With DFT-r2SCAN, we obtain for WV4C5 [P-6m2] (on the lattice of WMo4C5) a total magnetic moment per atom of 0.35 μ_B/atom. Calculations on PtS2 [Fd-3m] with PET-OMAD-S+D3(BJ) (machine-learned potential) yield a volume per atom of 19.3 Å³/atom. Experiment gives PtS2 (P-3m1) a volume of 18.26 Å³/atom (diffraction). With MS-PBEl, we obtain for tetragonal V2Ga [#139] a volume per atom of 13.8 Å³/atom. Calculations on monoclinic Mg2Hg4S3Se3 [#10] with r2SCAN+D3(BJ) (remark: doubtful: it includes the strain energy of another functional's geometry) yield an E_f of -0.58 eV/atom. Calculations on hexagonal SrTe [#194] (uniaxial strain ∥ [11-20]: -1.2%) with DFT-PBEsol yield a calculated E_gap of 1.60 eV. In experiments on unstrained SrTe (Fm-3m), the smallest direct gap is 3.6 eV (optical spectroscopy). With DFT-PBEsol, we obtain for rhombohedral BaSrZr2O6 [#146] a calculated E_gap of 4.59 eV. Calculations on tetragonal LaPtSi [#109] (-1.5% (001) biaxial strain, out-of-plane dimension fixed) with DFT-r2SCAN (remark: without LO-TO splitting) yield a highest-frequency Γ mode without LO–TO splitting of 342 cm^-1. Calculations on cubic KRhO2 [#227] with DFT-PBEsol yield a lowest optical phonon frequency at Γ (imaginary shown as negative) of 151.5 cm^-1, an average ε_∞ of 7.662, an isotropic average of the lattice thermal conductivity tensor at room temperature of 21.81 W m⁻¹ K⁻¹, a direction-averaged lattice contribution to the thermal conductivity at room temperature with every element isotopically pure of 22.35 W m⁻¹ K⁻¹, an isotropically averaged refractive index n(λ → ∞) of 2.768 and a linear birefringence (e-ray index minus o-ray index) of 0.000. Calculations on orthorhombic WSi3C4 [#38] (-3% biaxial strain parallel to (001)) with DFT-PBEsol yield a volume per atom of 10.7 Å³/atom. With DFT-PBEsol, we obtain for cubic Rh2CuAl [#225] an E_f of -0.52 eV/atom. With PET-OMat-S (machine-learned potential), we obtain for HfZrMn4 [F-43m] an E_f of -0.27 eV/atom. With r2SCAN+D3(BJ)-ATM, we obtain for orthorhombic Sr2GeO4 [#70] a volume per atom of 15.9 Å³/atom. Calculations on AlSb [F-43m] (+2% uniaxial strain along [110]) with DFT-HSE06 yield a calculated direct band gap of 2.102 eV, a strain energy of 3.037 meV/atom and a uniaxial stress (+ tensile, − compressive) of 1.667 GPa. Experiment gives unstrained AlSb (F-43m) a smallest direct gap of 2.22 eV. Calculations on tetragonal MgTaPt2 [#123] with PET-OMAD-S (machine-learned potential) (remark: without LO-TO splitting) yield a highest-frequency Γ mode without LO–TO splitting of 279 cm^-1. With PET-OMat-S (machine-learned potential), we obtain for tetragonal In2BP3 [#119] (remark: without LO-TO splitting) a highest-frequency Γ mode without LO–TO splitting of 585 cm^-1. Calculations on orthorhombic Au3TaSe2Te2 [#35] with DFT-HSE06 yield a calculated E_gap of 1.47 eV. Calculations on Mo2RhIr [Pmmm] with RPA@r2SCAN (remark: doubtful: it includes the strain energy of another functional's geometry) yield an E_f of -0.25 eV/atom. Calculations on hexagonal Ta2CdC [#194] with rSCAN yield an E_f of -0.42 eV/atom. Calculations on cubic Al3GaSb4 [#215] with DFT (LDA) (remark: doubtful: it includes the strain energy of another functional's geometry) yield an energy of mixing ΔE_mix (reference states: GaSb and AlSb, both in space group F-43m) of 3.764 meV/atom. Calculations on monoclinic Rb2HfBr4I2 [#12] (under uniaxial strain of +2.4% in the [010] direction, other dimensions fixed) with DFT-PBEsol yield a strain energy of 1.128 meV/atom and a uniaxial stress (+ tensile, − compressive) of 0.388 GPa. Calculations on monoclinic CH4 [#15] with PBEsol+D3(BJ) yield a lowest optical phonon frequency at Γ (imaginary shown as negative) of 53.10 cm^-1. With DFT-HSE06, we obtain for Sc3SeTe2 [Immm] a N(E) within ~0.2 eV of E_F of 0.473 states/eV per atom, a Voigt–Reuss–Hill shear modulus of 37.03 GPa, a Young's modulus E in the Hill approximation of 94.65 GPa, a ν (Hill average) of 0.278, a v_L (polycrystal) of 4.675 km/s and an isotropic aggregate V_S of 2.592 km/s. With HISS+SOC, we obtain for ilmenite-type CaPbO3 [#148] a calculated direct band gap of 4.072 eV and a direction-averaged hole mass m_h (harmonic mean) of 2.733 m₀. Calculations on tetragonal Sr2NaLaIr [#123] with DFT-r2SCAN yield a N(E) within ~0.2 eV of E_F of 0.591 states/eV per atom, a directionally averaged bare plasma frequency of 2.917 eV, an intraband plasma frequency ω_p (E ∥ ab) of 2.924 eV, a c-axis Drude plasma frequency of 2.903 eV, a ⟨ρλ⟩ (orientational average) of 29.06 10⁻¹⁶ Ω m² and a ρλ figure of merit for basal-plane transport of 28.55 10⁻¹⁶ Ω m².